Simulation summary

* TiMo intermetallic in Cmmm: MACE-MPA-0 (machine-learned potential) volume 16.0 Å³/atom
* SnBiSbTe4 in R3m: rev-vdW-DF2 volume 33.4 Å³/atom
* MgCdCo4O8 in F-43m: PET-OMat-S (machine-learned potential) volume 10.2 Å³/atom
* chalcopyrite lithium indium selenide in I-42d: PET-OMAD-S (machine-learned potential) volume 25.8 Å³/atom
* strontium nickel oxide SrNiO2 in Cmcm: PBEsol volume 13.7 Å³/atom; vs measured: volume = 14.34 Å³/atom (diffraction)
* TiSnS4 in Imma: PBE volume 22.4 Å³/atom
* indium nitride: PET-OMat-S (machine-learned potential) volume 16.1 Å³/atom; vs measured: volume = 15.39 Å³/atom (diffraction)
* HfSTe in P3m1: PBE+D3(BJ) volume 25.1 Å³/atom
* Y3InGa3AlN8 in Pm: LDA volume 13.8 Å³/atom
* fcc ruthenium: PBEsol volume 13.4 Å³/atom; vs measured: Ru (P63/mmc): volume = 13.57 Å³/atom (diffraction)
* HZO in Pmmn: PBE volume 11.4 Å³/atom
* In3P2As in C2221: GFN1-xTB (tight binding) volume 27.0 Å³/atom